{"compound": "Rb2Ba2U2O9", "space_group": "C2", "method": "r2SCAN", "volume [Å³/atom]": 18}
{"compound": "CsAuO", "space_group": "Cmcm", "method": "r2SCAN+rVV10", "volume [Å³/atom]": 29, "observed": "CsAuO (I4/mmm): volume = 26.54 Å³/atom (diffraction)"}
{"compound": "CsEuTa2O7", "space_group": "P4/mmm", "method": "r2SCAN", "volume [Å³/atom]": 16}
{"compound": "C3H3S2I", "space_group": "P21/m", "method": "r2SCAN+D4", "volume [Å³/atom]": 17}
{"compound": "TlV3O8", "space_group": "P21/m", "method": "r2SCAN", "volume [Å³/atom]": 14, "observed": "volume = 13.55 Å³/atom (diffraction)"}
{"compound": "Ag2YBiS4", "space_group": "Imma", "method": "r2SCAN", "volume [Å³/atom]": 22}
{"compound": "Y2Pt3Zn14", "space_group": "R-3m", "method": "r2SCAN", "volume [Å³/atom]": 16}
{"compound": "double perovskite Ba2MnMoO6", "space_group": "Fm-3m", "method": "r2SCAN", "volume [Å³/atom]": 14, "observed": "volume = 13.62 Å³/atom (diffraction)"}
{"compound": "LiNi2O4", "space_group": "Imma", "method": "r2SCAN+U", "volume [Å³/atom]": 9}
{"compound": "Ag4TiTa3O12", "space_group": "R-3", "method": "r2SCAN", "volume [Å³/atom]": 12}
{"compound": "PCl9", "space_group": "P4/nmm", "method": "r2SCAN+D4", "volume [Å³/atom]": 29}
{"compound": "NaCuNi2O6", "space_group": "C2/m", "method": "r2SCAN", "volume [Å³/atom]": 13}